DFT results

Bi<sub>3</sub>MnRh (space group Cmmm, #65) was studied in r2SCAN+rVV10, where its V/N equals 25.0 Å^3/atom. Sn<sub>5</sub>Te<sub>6</sub> (space group R-3m, #166) was studied in HSE, where its V/N equals 32.4 Å^3/atom. Ge<sub>3</sub>Hf<sub>3</sub>Zr<sub>2</sub> (space group P6<sub>3</sub>/mcm, #193) was studied in r²SCAN, where its V/N equals 19.3 Å^3/atom. Within r²SCAN, Fe2Co2Al (space group I4/mmm) is found to have a V/N of 11.5 Å^3/atom. ordered ZnSiAs<sub>1.5</sub>P<sub>0.5</sub> (space group C2, #5) was studied in HSE06+D3, where its V/N equals 20.2 Å^3/atom. Within r²SCAN, FeO<sub>28</sub>Ta<sub>8</sub>Zn<sub>7</sub> (space group P1, #1) is found to have a V/N of 12.5 Å^3/atom. Rb4SeBr2 (space group I41/amd) was studied in r2SCAN+rVV10, where its V/N equals 41.4 Å^3/atom. CaPt3P (space group P4/nmm) was studied in r²SCAN, where its V/N equals 17.6 Å^3/atom. Within r²SCAN, chalcopyrite AgGaSe<sub>2</sub> is found to have a V/N of 24.9 Å^3/atom. In experiments on it, the volume is 24.42 Å³/atom (diffraction). Within r2SCAN+rVV10, OSc<sub>2</sub>Y<sub>2</sub> (space group P4/mmm, #123) is found to have a V/N of 21.6 Å^3/atom. Within optB86b-vdW, PtSe<sub>3</sub>Y<sub>4</sub> (space group Cmcm, #63) is found to have a V/N of 23.3 Å^3/atom. Within r2SCAN+U+rVV10, O<sub>47</sub>W<sub>17</sub> (space group P2/m, #10) is found to have a V/N of 13.5 Å^3/atom. Measurements on it find a volume of 13.41 Å³/atom (diffraction). Within r²SCAN, LaMg4Sn2 (space group P42/mnm) is found to have a V/N of 25.4 Å^3/atom. Within r²SCAN, AgF<sub>6</sub>KMg<sub>2</sub> (space group P4/mmm, #123) is found to have a V/N of 12.3 Å^3/atom. Bi<sub>4</sub>HfTi<sub>4</sub> (space group I4/m, #87) was studied in r²SCAN, where its V/N equals 24.4 Å^3/atom. Within GGA-PBEsol, Pd<sub>13</sub>Rh<sub>2</sub> (space group P-3m1, #164) is found to have a V/N of 14.4 Å^3/atom.